First-principles data

Task: estimate the PBEsol result for YSc2AlN4 (space group P1, No. 1) (P1 ordered phase, 58% dissimilar pairs).
Answer: E_rel (reference: Cm ordering, 54% unlike pairs) 26.42 meV atom⁻¹

Task: estimate the MACE-MPA-0 (machine-learned potential) result for MnCo3Pt2Pd2 (space group Pmmm, No. 47).
Answer: B_0 173 GPa

Task: estimate the GW (G₀W₀@PBE) result for 3C-silicon carbide (space group F-43m, No. 216) ((111) biaxial strain, ε = +1%).
Answer: calculated E_gap 2.06 eV
When unstrained SiC (β, sphalerite, F-43m) is measured, the band gap is 2.3 eV (298 K).

Q: What does r2SCAN give for MgZnSe2 (space group Pmn21)?
A: The average electron effective mass is 0.18 m_e.

Task: estimate the PBE result for MnPdNiIn (space group F-43m, No. 216).
Answer: N(E) within ~0.2 eV of E_F 0.569 states/eV per atom, mean Fermi speed 5.693 10⁵ m/s, spin polarization P close to the Fermi level -28.63 % and largest local spin magnetic moment μ_spin 3.722 Bohr magnetons

Task: estimate the PBEsol result for a sheet of HfSiTe (+1% biaxial strain in its plane) (remark: without LO-TO splitting).
Answer: top zone-centre optical mode 320 cm⁻¹

Task: estimate the PBE0@PBE result for hexagonal lanthana (pressurized to 3 GPa).
Answer: calculated E_gap 6.44 eV
In experiments on La2O3 (P-3m1) at ambient pressure, the band gap is 6.0 eV.

Q: What does PBE give for SnSiO4 (space group C2, No. 5) (uniaxially strained by +1.5% along [010], zero transverse strain)?
A: The mean nearest-neighbor separation is 1.768 Å, the minimum first-shell distance around Sn is 1.950 Å and the maximum distance from Sn to its first-shell neighbors is 1.979 Å.

Task: estimate the PBE result for Ge8S3Se2Te3 (space group C2/m, No. 12).
Answer: ΔH_f -0.14 eV atom⁻¹

Q: What does r2SCAN give for yttrium orthoaluminate (space group P3m1, No. 156) (with the lattice vectors of YScO3)?
A: The mean nearest-neighbor separation is 2.006 Å and the Al-site bond length averaged over the 4 nearest neighbours is 1.970 Å.

Task: estimate the PBE result for W3MoO12 (space group Amm2, No. 38) (+1.2% [010] uniaxial strain) (remark: doubtful).
Answer: average electron effective mass 0.24 m_e

Q: What does PET-OMat-S (machine-learned potential) give for TiTaAl2 (space group I4/mmm)?
A: The elastic modulus C44 is 125.0 GPa and the ν_H is 0.279.

Task: estimate the r2SCAN+SOC result for SrMg2 (space group P63/mmc, No. 194) (remark: doubtful: it includes the strain energy of another functional's geometry).
Answer: ΔH_f -0.10 eV atom⁻¹
Experimentally, SrMg2 (P63/mmc) has a formation enthalpy of -21.4 kJ/mol.

Q: What does revTPSS give for VMo4Si10 (space group I4/mmm, No. 139) (pressurized to 7.5 GPa)?
A: The calculated E_gap is 0.00 eV.

Q: What does BLYP+D3 give for Ga6P3As2Sb (space group Cm, No. 8) ((010) biaxial strain, ε = -1%)?
A: The V/N is 23.4 Å³/atom.

Task: estimate the PBEsol result for LiZn (space group R-3m, No. 166).
Answer: cell length a 2.699 Å, lattice parameter c 13.62 Å, D_calc 4.193 g/cm3, mean nearest-neighbor separation 2.699 Å, minimum first-shell distance around Zn 2.699 Å and maximum distance from Zn to its first-shell neighbors 2.754 Å

Task: estimate the SCAN result for LiNiAl2 (space group Fm-3m, No. 225) (with the lattice vectors of LiIrAl2).
Answer: calculated E_gap 0.00 eV

Task: estimate the PBE result for Fe7Co (space group Cmmm, No. 65) (+3.6% shear, axes [010] and [001]).
Answer: N(E) within ~0.2 eV of E_F 0.854 states/eV per atom, spin polarization P close to the Fermi level 16.55 %, largest local spin magnetic moment μ_spin 2.563 Bohr magnetons, ΔE vs. the undeformed cell 2.409 meV atom⁻¹ and shear stress component 1.923 GPa

Q: What does HSE06@PBE give for an atomically thin sheet of SnSSe (remark: doubtful)?
A: The ionization potential is 6.77 eV.

Q: What does LDA give for YScGaN3 (space group P3m1, No. 156)?
A: The calculated E_gap is 0.76 eV.

Q: What does MACE-MPA-0 (machine-learned potential) give for Al2InGa3N3P3 (space group P31m, No. 157)?
A: The ΔH_f is -0.45 eV atom⁻¹.

Task: estimate the PBE result for a sheet of BiScSTe2 (remark: doubtful).
Answer: E_vac − E_CBM 3.48 eV

Q: What does PET-OMat-S (machine-learned potential) give for Cd3Zn3TeS2Se3 (space group P31m, No. 157)?
A: The elastic modulus C44 is 17.13 GPa, the ν_H is 0.324, the longitudinal wave velocity of the polycrystalline aggregate is 3.876 km/s, the polycrystalline transverse sound velocity is 1.977 km/s and the θ_D^el is 221.6 K.

Task: estimate the PBEsol result for VNbCN (space group Pmm2, No. 25).
Answer: ΔH_f -0.78 eV atom⁻¹

Q: What does PBE give for tetragonal Ruddlesden-Popper Sr3Hf2O7 (+1.6% biaxial strain parallel to (001), zero out-of-plane strain)?
A: The calculated E_gap is 3.56 eV.

Q: What does PBEsol give for LaTiAl2O6 (space group Imm2, No. 44)?
A: The V/N is 10.1 Å³/atom.

Q: What does PBE+D3(BJ) give for Ga2SeS (space group P-6m2, No. 187) (-2% [1-100] uniaxial strain)?
A: The cell length a is 3.642 Å, the lattice parameter c is 15.77 Å, the D_calc is 4.535 g/cm3, the mean nearest-neighbor separation is 2.404 Å, the minimum first-shell distance around S is 2.363 Å and the maximum distance from S to its first-shell neighbors is 2.377 Å.

Task: estimate the LDA result for SrHfS3 (space group Pm-3m).
Answer: average electron effective mass 0.19 m_e

Q: What does PBE+D4 give for potassium dichloroargentate (space group P-3m1, No. 164)?
A: The average electron effective mass is 0.39 m_e.

Q: What does PBE give for NbVO5 (space group Cm, No. 8)?
A: The average electron effective mass is 1.62 m_e.

Task: estimate the RPBE result for B3 zinc(II) oxide (+1.5% [111] uniaxial strain).
Answer: V/N 12.7 Å³/atom
Experimentally, unstrained ZnO (P63mc) has a volume of 11.90 Å³/atom (298 K, diffraction).

Q: What does revPBE give for calcite-type magnesium carbonate ((0001) biaxial strain, ε = +2%)?
A: The calculated direct band gap is 5.705 eV.